DFT results

[PET-OMat-S (machine-learned potential)] Sr2VNbO6 (No. 123) (remark: without LO-TO splitting): highest optical phonon frequency at Γ = 762 1/cm
[BLYP+D3] ZnSnSb2 (I-42d), +0.8% uniaxial strain along [001] (remark: doubtful: the differences between the cells may be largely numerical noise or rounding; without LO-TO splitting): highest optical phonon frequency at Γ = 196 1/cm
[SevenNet-l3i5 (machine-learned potential)] ThCdSe3 (No. 63) (remark: without LO-TO splitting): highest optical phonon frequency at Γ = 207 1/cm
[PET-MAD-S 1.6 (machine-learned potential)] nickel(IV) oxide, atomically thin sheet, in-plane strain: +1.5%, biaxial (remark: without LO-TO splitting): highest optical phonon frequency at Γ = 650 1/cm
[rigid-ion Morse (force field)] tetragonal SrTiO3 (I4/mcm), +1.5% biaxial strain in the (001) plane, other dimensions held (remark: doubtful: this method may have relaxed the cell to another structure than the given one; without LO-TO splitting): highest optical phonon frequency at Γ = 669 1/cm; vs measured: unstrained SrTiO3 (cubic perovskite, Pm-3m): highest zone-centre phonon = 546.1 cm⁻¹ (single crystal, 300 K, FTIR reflectivity)
[DFT-PBEsol] MgZnO2 (No. 26), +2% [100] uniaxial strain (remark: without LO-TO splitting): highest optical phonon frequency at Γ = 544 1/cm
[rVV10] GeSb2S2Te2, atomically thin sheet, in-plane strain: -0.8%, biaxial (remark: without LO-TO splitting): highest optical phonon frequency at Γ = 237 1/cm
[non-SCC DFTB (tight binding)] beta-Si3N4 (P63/m), +1.5% uniaxial strain along [0001] (remark: without LO-TO splitting): highest optical phonon frequency at Γ = 1129 1/cm; vs measured: unstrained Si3N4 (P63/m): highest zone-centre phonon = 1047 cm⁻¹ (Raman)
[Tersoff (force field)] GeSi5 (Imm2), at 6 GPa (remark: without LO-TO splitting): highest optical phonon frequency at Γ = 573 1/cm
[MACE-MPA-0 (machine-learned potential)] GaAlSb2 (No. 26), +1.8% shear, axes [100] and [010] (remark: without LO-TO splitting): highest optical phonon frequency at Γ = 286 1/cm
[PET-OMat-S (machine-learned potential)] CoPt3Ge2Si2 (No. 99) (remark: without LO-TO splitting): highest optical phonon frequency at Γ = 329 1/cm
[DFT-PBEsol] LaZn (Pm-3m) (remark: without LO-TO splitting): highest optical phonon frequency at Γ = 123 1/cm